DFT results

L12 TiPt3 (space group No. 221), Bi at the Pt position, 1 in every 24 substituted
functional: DFT-r2SCAN
lattice parameter a: 3.951 angstrom
mean distance between the dopant and its 12 nearest neighbours: 2.885 angstrom
change in cell volume per atom: 2.348 %

CePtAl4Ge2 (space group No. 166), neutral Al self-interstitial, 32-atom simulation cell
functional: DFT-r2SCAN
remark: doubtful: the cell isn't fully relaxed
D(E) averaged from about 0.4 eV below to about 0.4 eV above EF: 0.592 states/eV per atom
spin polarization near the Fermi level: 60.34 %
net spin magnetisation per cell: 3.867 Bohr magnetons
maximum site-projected spin moment: 0.925 Bohr magnetons

Ti5Pt3 (space group No. 65)
functional: DFT-PBEsol
volume per atom: 15 Å³/atom

Nb4W3C3N4 (space group No. 156)
functional: DFT-r2SCAN
E_f: -0.7 eV/atom

CsIF (space group No. 139)
functional: r²SCAN+SOC
calculated E_gap: 2.1 eV

Ni3Ag5Au4In4 (space group No. 215)
functional: MACE-MPA-0 (machine-learned potential)
remark: doubtful: the cell and its end members may not have kept one structure
ΔE_mix vs. Fm-3m Ni2AuIn and Fm-3m Ag2AuIn: 50.44 meV/atom

Nb2Fe3Co (space group R-3m), Ni substituting for Co, 1 in 4
functional: DFT-HSE06
D(E) averaged from about 0.4 eV below to about 0.4 eV above EF: 0.572 states/eV per atom
spin polarization near the Fermi level: 48.86 %
net spin magnetisation per cell: 44.05 Bohr magnetons
maximum site-projected spin moment: 3.249 Bohr magnetons

Nb6IrAu (space group No. 200)
functional: PET-OMat-S (machine-learned potential)
bulk modulus B0: 192 GPa

La2Pt2GaGe5 (space group No. 38)
functional: DFT-PBEsol
volume per atom: 20 Å³/atom

SiO2 (space group No. 14), (001) surface plane, film 4.1 angstroms in thickness
functional: Tersoff (force field)
specific surface energy: 1.8 J m⁻²
measured: SiO2 (phase not stated): mean surface energy = 0.287 J/m²

Mo4S2TeSe5 (space group No. 6)
functional: rVV10
volume per atom: 21 Å³/atom

Cs2AgInCl6 (space group No. 139), Te at the Cl position, 1 in every 18 substituted
functional: PBEsol+D3(BJ)
remark: doubtful: it includes the strain energy of another functional's geometry
substitution energy: 3.4 eV

Ti4MoAl3 (space group P4/mmm), neutral Ti vacancy, 32-atom cell
functional: DFT-r2SCAN
remark: doubtful: a label or description may not fit the structure that was computed
mean outward relaxation of the nearest neighbours around the defect: -0.045 angstrom

β-B3Si, neutral Si vacancy (site 2 of 2), 32-atom simulation cell
functional: AM05
calculated max. energy gap near EF: 0.438 eV
calculated HOMO-LUMO gap: 0.438 eV
measured: undoped B3Si (Imma): band gap = 2.0 eV (diffuse reflectance)

L12 TiAl3 (space group No. 221), Ga at the Al position, 1 in every 48 substituted
functional: DFT (LDA)
D(E) averaged from about 0.4 eV below to about 0.4 eV above EF: 0.546 states/eV per atom

CuAlTe2 (space group Pm), sheet, 2 layers
functional: rVV10
cleavage energy Ecl: 0.4 J m⁻²